{"compound": "B₂NP", "space_group": "Pmm2", "system": "under 0.5 GPa", "method": "mBJ", "computed energy gap [eV]": 1.88}
{"compound": "Mn₂TeSe", "space_group": "P3m1", "system": "AFM, alternating (112̄0) planes", "method": "DFT (PBE)", "computed energy gap [eV]": 0.96, "observed": "Mn2TeSe (alloy, P63mc): band gap 2.7 eV (film, UV-visible optical transmission)"}
{"compound": "HfNbV2O8", "space_group": "P2/m", "system": "+4.5% biaxial strain in the (001) plane", "method": "DFT (LDA)", "computed energy gap [eV]": 0.00}
{"compound": "BaTaSbO₆", "space_group": "F4̄3m", "system": "in the SrTaSbO₆ lattice", "method": "HSE06@PBE", "computed energy gap [eV]": 4.90}
{"compound": "VSn2S6", "space_group": "P-3m1", "system": "at 2 GPa", "method": "HSEsol", "computed energy gap [eV]": 0.00}
{"compound": "zirconium sulfide (ZrS₂)", "system": "two-dimensional crystal, under an in-plane biaxial strain of -2%", "method": "HSE06@PBE", "computed energy gap [eV]": 1.93}
{"compound": "SnSi₂O₆", "space_group": "C222", "system": "uniaxially strained by +3% along [010]", "method": "HSE06@PBE", "computed energy gap [eV]": 5.09}
{"compound": "Nb7Ni6", "space_group": "R-3m", "system": "+2% biaxial strain in the (0001) plane", "method": "DFT (PBE)", "computed energy gap [eV]": 0.00}